| compound | space group | case | functional | remark | cell volume per atom [A^3/atom] | observed |
|---|---|---|---|---|---|---|
| monoclinic Bi2Ga2CaBa | P2/m, monoclinic | -1.2% uniaxial strain parallel to [100] | PBEsol | - | 30.1 | - |
| trigonal VS2 (vanadium(IV) sulfide) | P-3m1, trigonal | - | PBE+D3(BJ) | - | 15.9 | - |
| hexagonal trisodium antimonide | - | biaxially strained by -0.8% in the (0001) plane | RPBE | - | 30.6 | unstrained Na3Sb (P63/mmc): volume = 29.48 Å³/atom (diffraction) |
| trigonal TiS2 (titanium(IV) sulfide) | P-3m1, trigonal | - | LDA | - | 17.4 | volume = 18.96 Å³/atom (diffraction) |
| hexagonal Li2CO3 (dilithium carbonate) | P63/mmc, hexagonal | - | PET-OMAD-S+D3(BJ) (machine-learned potential) | - | 9.2 | Li2CO3 (C2/c): volume = 9.74 Å³/atom (diffraction) |
| cubic ScB3N4 | P-43m, cubic | - | PBEsol | - | 7.7 | - |
| monoclinic Zn4SSeTe2 | P2/m, monoclinic | - | PBE | - | 20.9 | - |
| tetragonal Ti2CaSrO6 | P4/mmm, tetragonal | - | PBE+U | - | 12.2 | - |
| monoclinic AlGa3O6 | Cm, monoclinic | -2% uniaxial strain parallel to [010] | PET-MAD-S 1.6 (machine-learned potential) | - | 10.2 | - |
| infinite-layer CuCaO2 | - | - | WC | - | 11.6 | - |
| monoclinic Ta4TiZrSi12 | P2, monoclinic | - | r2SCAN | - | 14.7 | - |
| trigonal W2TaCN2 | P3m1, trigonal | - | LAK | - | 10.8 | - |
| triclinic ScYN2 | P-1, triclinic | - | PBE | - | 13.2 | - |
| spinel Ni2CoS4 | - | pressure: 12 GPa | PBEsol | - | 13.1 | - |
| rhombohedral Nb3Al3N8 | R-3m, rhombohedral | - | PET-OMAD-S (machine-learned potential) | - | 10.8 | - |
| orthorhombic CoMgRbF6 | Imma, orthorhombic | - | PBE+U | - | 15.3 | - |
| orthorhombic AlGa2P3 | C222, orthorhombic | - | GFN1-xTB (tight binding) | - | 22.1 | - |
| CuAu-type BiNa | - | - | PBE+D3 | - | 27.7 | - |
| Ruddlesden-Popper distrontium titanate | I4/mmm, tetragonal | pressure: 4 GPa | PBE | - | 13.5 | Sr2TiO4 (I4/mmm) at ambient pressure: volume = 13.58 Å³/atom (diffraction) |
| tetragonal Cd5SeTe4 | I4/mmm, tetragonal | pressure: 2 GPa | LDA | - | 25.0 | - |
| tetragonal Zn5S2Se2Te | I-4m2, tetragonal | - | r2SCAN | - | 22.5 | - |
| body-centered cubic gold | - | - | PET-MAD-S 1.6 (machine-learned potential) | - | 17.8 | Au (Fm-3m): volume = 16.88 Å³/atom (293 K, diffraction) |
| trigonal SnSi2 | P3m1, trigonal | - | CHGNet 0.3.0 (machine-learned potential) | doubtful: it relaxed to a cell whose proportions differ from the given one's by over 8% | 25.0 | - |
| monoclinic Ag2TaTi | P2/m, monoclinic | - | PET-OMat-S (machine-learned potential) | - | 17.5 | - |
| monoclinic Ni3CoSi4 | Pm, monoclinic | - | GFN1-xTB (tight binding) | - | 13.3 | - |
| GaAlN2 | R-3m | +2% biaxial strain in the (0001) plane | revPBE+D3 | - | 9.3 | - |
| YbScSi2 | Amm2 | +0.75% biaxial strain in the (100) plane | MACE-MPA-0 (machine-learned potential) | - | 20.5 | - |
| cubic cadmium(II) sulfide | F-43m, cubic | - | r2SCAN+rVV10 | - | 25.1 | volume = 24.81 Å³/atom (diffraction) |
| tetragonal Ni3Pt4Fe | P4mm, tetragonal | - | EAM (force field) | - | 12.7 | - |
| cubic CuSe (copper monoselenide) | Fm-3m, cubic | - | PBE | - | 16.9 | CuSe (P63/mmc): volume = 19.31 Å³/atom (diffraction) |
| LiMg2Mn3O8 | R3m | -3.6% biaxial strain in the (0001) plane | PBEsol | - | 9.3 | - |
| trigonal ZrSi2CGe2 | P3m1, trigonal | - | PBE | - | 16.8 | - |